First-principles data

hybrid DFT (HSE06) run on wurtzite CdSe, (10-10) face, 11.4 Å thick film finished: ionization potential = 6.2 eV; vs lab value: CdSe (wurtzite, P63mc): ionisation energy 6.62 eV (photothreshold)
HSE06@PBE run on monoclinic InSe, 2D sheet, 2 monolayers finished: ionization potential = 5.8 eV
HSE06@PBE run on Mg6S3Te2Se [P31m], (10-10) surface, 12.8 Å film finished: ionization potential = 6.5 eV
PBE+D3(BJ) run on HfZrSSe3 [Pm], sheet, 1 layer finished: ionization potential = 5.6 eV
r2SCAN+rVV10 run on Hf4Se3S5 [Cm], 2D sheet, 1L finished: ionization potential = 6.2 eV
DFT (PBEsol) run on LaB6 [Pm-3m], (111) face, 4.8 Å thick film finished: ionization potential = 4.1 eV
HSEsol run on MoO3-II, 2D sheet, 3 monolayers finished: ionization potential = 9.6 eV; vs lab value: MoO3 (Pnma): ionisation energy 9.5 eV
r2SCAN+D3(BJ) run on Ga4TeSe3 [P2/m], 2D sheet, 2 monolayers finished: ionization potential = 5.7 eV
PBE+D3 run on CdHgSSe [R3m], (11-20) face, 4.2 Å thick film finished: ionization potential = 5.5 eV
PBE+D3(BJ) run on MoSSe [P-3m1], sheet, 3 layers (remark: doubtful) finished: ionization potential = 4.6 eV
DFT (LDA) run on wurtzite AlN [P63mc], (10-10) surface, 13.5 Å film finished: ionization potential = 5.9 eV; vs lab value: AlN (P63mc): ionisation energy 9.5 eV (air-exposed epitaxial film, unchanged after sputter and anneal, synchrotron ARUPS)
DFT (PBEsol) run on CaCdS2O8 [Amm2], (010) face, 6.9 Å thick film finished: ionization potential = 7.6 eV
DFT (PBEsol) run on shcherbinaite (V2O5), (010) face, 5.8 Å thick film finished: ionization potential = 6.6 eV
DFT (PBE) run on BiSbTe3 [P2/m], sheet, 2 layers finished: ionization potential = 4.8 eV
hybrid DFT (HSE06) run on Cu2InAlO4 [C2/m], (010) surface, 7.7 Å film finished: ionization potential = 5.4 eV
LAK run on AlSb [F-43m], (110) face, 15.2 Å thick film finished: ionization potential = 5.0 eV; vs lab value: ionisation energy 5.22 eV ((110) face)
DFT (r2SCAN) run on SrCd2Sb2, (11-20) film, about 9 Å thick, with As for the outermost Sb finished: ionization potential = 3.9 eV
DFT (PBE) run on InGaTe2 [R-3m], (11-20) face, 4.3 Å thick film finished: ionization potential = 5.3 eV
HSEsol run on FeS2, (001) film, about 8 Å thick finished: ionization potential = 6.0 eV
DFT (LDA) run on InGaSSe [P3m1], 2D sheet, 2 monolayers (remark: doubtful) finished: ionization potential = 5.7 eV
HSEsol run on rutile TiO2 [P42/mnm], (100) face, 6.9 Å thick film finished: ionization potential = 8.9 eV; vs lab value: TiO2 (P42/mnm): ionisation energy 8.2 eV ((110) face)
DFT (PBEsol) run on HfSn2S5Se, 2D sheet finished: ionization potential = 6.2 eV
HSE06@PBE run on ZnPS3 [C2/m], 2D sheet, 1L finished: ionization potential = 6.7 eV
DFT (PBE) run on wurtzite ZnS [P63mc], (11-20) surface, 3.8 Å film finished: ionization potential = 6.3 eV; vs lab value: ZnS (phase not stated): ionisation energy 7.5 eV (photothreshold)